YBiI₆ in R3, freestanding sheet, 2 layers
functional: PBE+D3(BJ)
electron affinity (EA): 3.5 eV

monoclinic InSe in C2/m, sheet, 4 layers
functional: LDA
calculated bandgap: 1.3 eV
experimental value: InSe (gamma, layered, R3m): optical gap 1.9 eV (few layers, 2 layers, photoluminescence)